{"compound": "fcc palladium", "method": "DFT-PBE", "C44 [GPa]": 64.88, "isotropic Poisson ratio (VRH)": 0.380, "speed of sound (longitudinal, polycrystalline) [km/s]": 4.435, "transverse wave speed cT in a polycrystalline solid [km/s]": 1.951, "Debye temperature from elastic wave velocities [K]": 264.0, "measured": "C44 71.7 GPa (single crystal, 300 K, adiabatic), Poisson's ratio 0.39 (fcc), longitudinal speed of sound 4.68 km/s, transverse speed of sound 1900 m/s (fcc), Debye temperature 275 K (from elastic constants, elastic constants extrapolated to 0 K)"}